{"compound": "dipotassium peroxide", "space_group": "No. 64", "system": "no spin", "method": "r2SCAN", "cell volume per atom [Å3/atom]": 19, "measured": "K2O2 (Cmce): volume 19.10 Å³/atom (diffraction)"}
{"compound": "ordered In0.4Al0.6P", "space_group": "No. 119", "method": "r2SCAN+rVV10", "cell volume per atom [Å3/atom]": 22}
{"compound": "Tl2MnSe4", "space_group": "I-42d", "method": "r2SCAN", "cell volume per atom [Å3/atom]": 32}
{"compound": "gadolinium orthoaluminate perovskite", "method": "r2SCAN", "cell volume per atom [Å3/atom]": 10, "measured": "volume 10.38 Å³/atom (295 K, diffraction)"}
{"compound": "BaMn2O3", "space_group": "No. 71", "method": "r2SCAN+U", "cell volume per atom [Å3/atom]": 14, "measured": "volume 14.23 Å³/atom (diffraction)"}
{"compound": "MgCoBO4", "space_group": "No. 74", "method": "r2SCAN+U", "cell volume per atom [Å3/atom]": 8}
{"compound": "Rh2TeS2", "space_group": "Pbcn", "method": "r2SCAN", "cell volume per atom [Å3/atom]": 18}
{"compound": "TlCdI2Cl", "space_group": "No. 38", "method": "r2SCAN", "cell volume per atom [Å3/atom]": 36}
{"compound": "CdPbPo2", "space_group": "No. 166", "method": "r2SCAN+rVV10", "cell volume per atom [Å3/atom]": 33}
{"compound": "Y5FeSb3", "space_group": "No. 193", "method": "r2SCAN", "cell volume per atom [Å3/atom]": 26}
{"compound": "BaEuTe4", "space_group": "No. 125", "method": "PBE", "cell volume per atom [Å3/atom]": 36}
{"compound": "NaGaSe2", "space_group": "No. 122", "system": "no spin", "method": "PBE", "cell volume per atom [Å3/atom]": 28}
{"compound": "ErPdB4", "space_group": "No. 139", "method": "r2SCAN", "cell volume per atom [Å3/atom]": 11}
{"compound": "CuZnBS3", "space_group": "C2221", "method": "HSEsol", "cell volume per atom [Å3/atom]": 16}
{"compound": "RbCoO3", "space_group": "P63/mmc", "method": "r2SCAN", "cell volume per atom [Å3/atom]": 15}
{"compound": "Rb2CuCoCl6", "space_group": "No. 123", "method": "r2SCAN+U+rVV10", "cell volume per atom [Å3/atom]": 23}
{"compound": "Ag2MnCl6", "space_group": "No. 162", "method": "r2SCAN+U", "cell volume per atom [Å3/atom]": 22}
{"compound": "AuSnF8", "space_group": "No. 8", "method": "r2SCAN", "cell volume per atom [Å3/atom]": 18}
{"compound": "KBaBi", "space_group": "No. 216", "method": "r2SCAN", "cell volume per atom [Å3/atom]": 49}
{"compound": "Hf2Ir5Cu", "space_group": "No. 139", "method": "PBE", "cell volume per atom [Å3/atom]": 15}
{"compound": "lithium iron dioxide", "space_group": "No. 15", "method": "r2SCAN+U", "cell volume per atom [Å3/atom]": 9}
{"compound": "LiCrTcO4", "space_group": "No. 36", "method": "r2SCAN+U", "cell volume per atom [Å3/atom]": 10}
{"compound": "sodium ferrate(V)", "space_group": "No. 31", "method": "r2SCAN+U", "cell volume per atom [Å3/atom]": 12}
{"compound": "BaYCuTe2S", "space_group": "Cmcm", "method": "r2SCAN", "cell volume per atom [Å3/atom]": 28}
{"compound": "Re3Rh", "space_group": "No. 194", "method": "r2SCAN", "cell volume per atom [Å3/atom]": 14}
{"compound": "Ac2SeF4", "space_group": "R-3m", "method": "r2SCANh", "cell volume per atom [Å3/atom]": 18}
{"compound": "NaCrTiO4", "space_group": "No. 11", "method": "r2SCAN+rVV10", "cell volume per atom [Å3/atom]": 12}
{"compound": "Th6CuGe2", "space_group": "No. 140", "method": "r2SCAN", "cell volume per atom [Å3/atom]": 27}
{"compound": "VFe4As4", "space_group": "No. 12", "method": "PBEsol", "cell volume per atom [Å3/atom]": 14}
{"compound": "alpha-quartz-type boron arsenate", "method": "HSE06", "cell volume per atom [Å3/atom]": 10, "measured": "volume 10.25 Å³/atom (diffraction)"}
{"compound": "Mn2ScO4H", "space_group": "No. 13", "method": "r2SCAN+rVV10", "cell volume per atom [Å3/atom]": 11}
{"compound": "aluminium antimonate", "space_group": "No. 65", "method": "r2SCAN", "cell volume per atom [Å3/atom]": 10}